Calculated properties

PBEsol gives monoclinic As2 Mo1 (C2/m) (remark: without LO-TO splitting) a maximum zone-center phonon frequency (no LO-TO splitting) of 309 cm⁻¹. PBEsol gives monoclinic Au1 La1 Se2 (C2/m) (under biaxial strain of -2% in the (001) plane) (remark: without LO-TO splitting) a maximum zone-center phonon frequency (no LO-TO splitting) of 233 cm⁻¹. PBEsol gives SrBaNI (P-6m2) (remark: without LO-TO splitting) a maximum zone-center phonon frequency (no LO-TO splitting) of 401 cm⁻¹. PBEsol gives rhombohedral Ge2 Se1 Te1 (R-3m) (remark: without LO-TO splitting) a maximum zone-center phonon frequency (no LO-TO splitting) of 174 cm⁻¹. r²SCAN gives monoclinic Ba1 Ni1 O4 Sr2 (C2/c) (at 7.5 gigapascals) (remark: without LO-TO splitting) a maximum zone-center phonon frequency (no LO-TO splitting) of 669 cm⁻¹. r²SCAN predicts that trigonal Bi2 O6 Sr1 (P-31m) (at 6 gigapascals) (remark: without LO-TO splitting) has a maximum zone-center phonon frequency (no LO-TO splitting) of 612 cm⁻¹. HSE06 gives rhombohedral Hg2 Pb2 Te7 Zn3 (R3m) (fixed Cd2Hg2Zn3Te7 cell) (remark: without LO-TO splitting) a maximum zone-center phonon frequency (no LO-TO splitting) of 198 cm⁻¹. As measured, Cd1 Te1 (F-43m) has a highest zone-centre phonon of 141 cm⁻¹ (Raman scattering). r²SCAN predicts that rhombohedral Cd1 Te1 (R3m) (remark: without LO-TO splitting) has a maximum zone-center phonon frequency (no LO-TO splitting) of 160 cm⁻¹. N12 predicts that tetragonal Ba2 H2 S1 (I4/mmm) (remark: without LO-TO splitting) has a maximum zone-center phonon frequency (no LO-TO splitting) of 888 cm⁻¹. r²SCAN gives rhombohedral Cd1 Hg1 S1 Se1 (R3m) (remark: without LO-TO splitting) a maximum zone-center phonon frequency (no LO-TO splitting) of 273 cm⁻¹. r²SCAN gives Y4Ti4Si3Ge (I4mm) (remark: without LO-TO splitting) a maximum zone-center phonon frequency (no LO-TO splitting) of 307 cm⁻¹. Stillinger-Weber (force field) predicts that trigonal Cd2 Hg1 Te4 Zn1 (P3m1) (under +6.75% shear between [0001] and [11-20]) (remark: without LO-TO splitting) has a maximum zone-center phonon frequency (no LO-TO splitting) of 262 cm⁻¹. PET-OMAD-S (machine-learned potential) gives tetragonal Ca2 Pd1 Sn1 (P4/mmm) (remark: without LO-TO splitting) a maximum zone-center phonon frequency (no LO-TO splitting) of 199 cm⁻¹. PET-OMat-S (machine-learned potential) gives cubic Fe5 Hf1 (F-43m) (at 7.5 gigapascals) (remark: without LO-TO splitting) a maximum zone-center phonon frequency (no LO-TO splitting) of 415 cm⁻¹. rVV10 gives monoclinic Ni1 Pd1 Te4 (P2/m) (under +6.75% shear between [001] and [010]) (remark: without LO-TO splitting) a maximum zone-center phonon frequency (no LO-TO splitting) of 194 cm⁻¹. PBEsol predicts that orthorhombic Lu1 O3 Y1 (Pnma) (+4.5% (001) biaxial strain, out-of-plane dimension fixed) (remark: without LO-TO splitting) has a maximum zone-center phonon frequency (no LO-TO splitting) of 583 cm⁻¹. r²SCAN gives tetragonal Li1 Sc1 Se4 Zn2 (I-42m) (at 1 gigapascals) (remark: without LO-TO splitting) a maximum zone-center phonon frequency (no LO-TO splitting) of 366 cm⁻¹. HSE06 predicts that cubic Al2 Cu1 Ir1 (Fm-3m) (remark: without LO-TO splitting) has a maximum zone-center phonon frequency (no LO-TO splitting) of 318 cm⁻¹. PBEsol gives Zn3Al (Imm2) (remark: without LO-TO splitting) a maximum zone-center phonon frequency (no LO-TO splitting) of 294 cm⁻¹. MACE-MPA-0 (machine-learned potential) gives monoclinic Be1 Mg2 Se3 (Cc) (remark: without LO-TO splitting) a maximum zone-center phonon frequency (no LO-TO splitting) of 466 cm⁻¹. r²SCAN gives MgCd3O4 (P-4m2) (remark: without LO-TO splitting) a maximum zone-center phonon frequency (no LO-TO splitting) of 545 cm⁻¹. PBEsol predicts that trigonal Al2 La1 Si1 Sn1 (P3m1) (remark: without LO-TO splitting) has a maximum zone-center phonon frequency (no LO-TO splitting) of 351 cm⁻¹. PBEsol predicts that tetragonal Al1 Pt2 Ti3 (P4/mmm) (remark: without LO-TO splitting) has a maximum zone-center phonon frequency (no LO-TO splitting) of 324 cm⁻¹. HSE06 gives tetragonal Ag2 Li1 S4 Sb1 (I-4) (+1% [110] uniaxial strain, lateral dimensions fixed) (remark: without LO-TO splitting) a maximum zone-center phonon frequency (no LO-TO splitting) of 364 cm⁻¹.